DFT (LDA) gives an Al-for-Co substitution (Al_Co) (site 1 of 2) in tetragonal Co3NiSi8 (space group P4/mmm) (substituted fraction x = 1/12) (remark: doubtful: it includes the strain energy of another functional's geometry) an energy of substitution of 3.29 eV. M06-SX gives Si substituting for P (next to 3 Al and 1 In) in InAl2P2Sb (space group P3m1) (25% Si) an electronic density of states near the Fermi level (within about 0.4 eV) of 0.120 states/eV per atom. As measured, HgO (Pnma) has a band gap of 2.19 eV (powder, photoconductivity). DFT (LDA) gives HgO (space group P3221) a calculated largest gap near EF of 1.390 eV and a calculated occupied-unoccupied gap of 1.390 eV. HISS gives orthorhombic HfAs (space group Cmcm) an electronic density of states near the Fermi level (within about 0.4 eV) of 0.311 states/eV per atom. vdW-DF-cx predicts that BaPtO3 (space group C2/m) has a conduction-band effective mass of 1.09 m₀. DFT (r2SCAN) gives the (100) surface plane of monoclinic Zn2Ga2Al3 (space group C2/m) (11.4 Å thick film) a mean nearest-neighbour distance of 2.697 Å, a slab thickness between the outermost nuclei of 10.73 Å and a closest atom–atom distance of 2.686 Å. DFT (LDA) predicts that the (010) surface plane of monoclinic SrTaF7 (space group P21/m) (10.8 Å thick film) has an ionization potential (IP) of 9.37 eV. hybrid DFT (HSE06) gives the (100) surface plane of orthorhombic TiPt5 (space group Cmmm) (3.9 Å thick film) a calculated band gap Eg of 0.00 eV. hybrid DFT (HSE06) gives the (100) surface plane of tetragonal CsAlTe2 (space group I4/mcm) (13.4 Å thick film) a surface energy γ of 0.15 J m-2. hybrid DFT (HSE06) gives the (110) surface plane of tetragonal K4AgCl5 (space group I4) (13.5 Å thick film) a calculated band gap Eg of 4.42 eV. DFT (PBEsol) predicts that the (110) surface plane of tetragonal CuGeP2 (space group I-42d) (3.7 Å thick film) has a work function φ of 5.33 eV. rMS-RPBEl gives a Cd-for-Sn substitution (Cd_Sn) in tetragonal Ag6SnSb (space group P4/mmm) (substituted fraction x = 1/4) (remark: doubtful: it includes the strain energy of another functional's geometry) an energy of substitution of 0.07 eV. MACE-MPA-0 (machine-learned potential) predicts that In substituting for Pd in CaPdAl6 (space group P4/mmm) (1 in 4) has an energy of substitution of 2.99 eV. DFT (r2SCAN) gives neutral interstitial B (B_i) in trigonal TaNbMo2C2 (space group P3m1) (24 atoms per supercell) an electronic density of states near the Fermi level (within about 0.4 eV) of 0.395 states/eV per atom. SCAN+rVV10 predicts that Au5Ag5Al2 (space group C2/m) has an electronic density of states near the Fermi level (within about 0.4 eV) of 0.275 states/eV per atom. r2SCAN+rVV10 gives monoclinic Zr4Ir3Co (space group Pm) a volume of 17.7 Å3/atom.